First-principles data

Calculations on AlCo4Mn2Ge (space group P4/mmm, #123) with PBEsol+DMFT yield a maximum long-time d-shell magnetic moment in the paramagnetic phase of 3.365 Bohr magnetons and a largest instantaneous d-electron local moment of 3.556 Bohr magnetons.
Calculations on W2TaS2Se4 (space group P3m1, #156) (at 4 GPa) with rVV10 yield a volume of 20 A^3/atom.
Calculations on Bi3Ba6N2 (space group I4/mmm, #139) (-1% uniaxial strain along [110]) with HISS (remark: doubtful: it relaxed to a cell whose proportions differ from the given one's by over 8%) yield a volume of 37 A^3/atom.
With PBEsol, we obtain for Rh2CoSe4 (space group C2/m, #12) (+3.6% shear strain between [001] and [010]) a density of electronic states g(E) within roughly 0.2 eV on either side of the Fermi level of 0.694 states/eV per atom, a spin polarization around the Fermi energy of -16.50 %, a max. atomic spin moment m_s of 0.550 Bohr magnetons, a strain energy E_s of 3.096 meV/atom and a shear stress component of 1.601 GPa.
Calculations on monoclinic barium bismuth oxide (space group C2/m, #12) (+4.5% uniaxial strain along [001]) with r2SCAN yield a volume of 17 A^3/atom. Experimentally, unstrained BaBiO3 (C2/m) has a volume of 16.35 Å³/atom (diffraction).
With r2SCAN, we obtain for stannite copper cadmium tin sulphide (space group I-42m, #121) (-0.5% uniaxial strain along [100]) a volume of 21 A^3/atom.
Calculations on Hf4C3N (space group Cmmm, #65) with rSCAN yield a density of electronic states g(E) within roughly 0.2 eV on either side of the Fermi level of 0.147 states/eV per atom.
Calculations on Cu3V (space group P6_3/mmc, #194) with r2SCAN (remark: not the ground state) yield a formation energy of 0.2 eV per atom.
Calculations on Ca2Co2O5 (space group Cc) with PBE+U yield a magnetic moment of 0.0 μ_B/atom.
Calculations on a two-dimensional crystal of Sb2S3 (diantimony trisulfide) (-0.8% uniaxial strain along a shortest lattice vector) with HSE06@PBE yield an ionization potential (IP) of 5.9 eV.
Calculations on PbBa2Te3 (space group P-3m1, #164) with r2SCAN yield an electron band mass of 0.30 mₑ.
Calculations on Au2AsBi (space group I-42d, #122) with r2SCAN yield a volume of 25 A^3/atom.
With DD-RSH-CAM, we obtain for C6H13ClN2 (space group Cmc2_1, #36) (at 3 GPa) a calculated smallest direct gap of 8.425 eV.
Calculations on CdPtSr2 (space group R3m, #160) with PET-MAD-S 1.6 (machine-learned potential) (remark: without LO-TO splitting) yield a highest Γ-point phonon frequency of 165 cm⁻¹.
With PBEsol, we obtain for CoRuMo (space group P2_1/m, #11) a compression modulus of 299 GPa.
With PBEsol, we obtain for Sn6CuLa2 (space group Amm2, #38) a formation energy of -0.5 eV per atom.
With r2SCAN+D3(BJ), we obtain for AsO2 (space group Pmna) (at 3 GPa) a largest As–ligand distance in the first coordination shell of 1.819 Å and a volume strain ε_V of -4.130 %.
Calculations on PtNiAl2 (space group P4/mmm) with LDA (remark: doubtful: it includes the strain energy of another functional's geometry) yield a structural energy difference relative to the Fm-3m form of 17.58 meV/atom.
Calculations on B2 yttrium(III) phosphide with PBEsol yield a density of electronic states g(E) within roughly 0.2 eV on either side of the Fermi level of 0.476 states/eV per atom.
With r2SCAN, we obtain for Pd2Ge3Si (space group Aem2, #39) a density of electronic states g(E) within roughly 0.4 eV on either side of the Fermi level of 0.317 states/eV per atom.
With BEEF-vdW, we obtain for NiZrTiSi3 (space group Amm2, #38) a formation energy of -0.5 eV per atom.
Calculations on AuCuIn2Si4 (space group P3m1) with LDA (remark: doubtful) yield a density of electronic states g(E) within roughly 0.2 eV on either side of the Fermi level of 0.431 states/eV per atom.
With revTPSS, we obtain for HgTe (mercury(II) telluride) (space group P6_3/mmc, #194) (at 4 GPa) an average Fermi velocity of 3.755 10⁵ m/s.
With r2SCAN, we obtain for Ru2RhNi2Ga5 (space group R-3m) (+0.5% uniaxial strain along [0001]) an average lateral strain of -0.148 %.